crystal, space group, system, method, result, measured
ordered Mg1.5Zn0.5YSi2, Fmmm, -, PET-MAD-S 1.6 (machine-learned potential), bulk modulus 74 GPa, -
ordered Cs0.5Rb0.5AsF4, C2, -, SevenNet-l3i5+D3(BJ) (machine-learned potential), aggregate shear-wave velocity V_S 1.240 km s⁻¹; Debye temperature (elastic) 152.0 K, -
LaAuZn2Ga, Imm2, -, PBEsol+SOC, calculated E_gap 0.0 eV, -
Ba2CaWO6, C2/m, [001] axis strained uniaxially by +1%, DD-r²SCANH, calculated E_gap 5.3 eV, "unstrained Ba2CaWO6 (I4/m): optical gap 3.6 eV (at room temperature, from the onset of optical absorption)"
Ir2ZnGe, P4/mmm, -, SevenNet-0 (machine-learned potential), volume per atom 15 Å³ per atom, -
LiTiPdAl, F-43m, same cell size and shape as LiZrPdAl, hybrid DFT (HSE06), "calculated direct gap E_g,dir 1.384 eV", -
NbV2S6, R-3, -, DFT (LDA), density of states within about 0.2 eV of the Fermi energy 0.715 states/eV per atom; degree of spin polarisation around E_F 5.04 %; maximum atom-resolved spin moment 0.420 μB, -
AcCuTeO6, P312, -, AM05, maximum atom-resolved spin moment 0.871 μB, -
CoAlO3, R-3, -, DFT-PBEsol, volume per atom 8 Å³ per atom, -
CsCuSe, Cmcm, +1.2% uniaxial strain along [100], PBE0+SOC, volume per atom 38 Å³ per atom, -
K3GeSe3, C2/m, (010) in-plane biaxial strain of -1.2%, DFT-PBEsol, static k value 9, -
GaAl4As4Bi, I-4m2, -, DFT (r2SCAN), density 4.655 g/cm³; average nearest-neighbor distance 2.496 Å; cell parameter a 4.105 Å; cell length c 29.05 Å; average distance from the Bi site to its 4 nearest neighbors 2.668 Å, -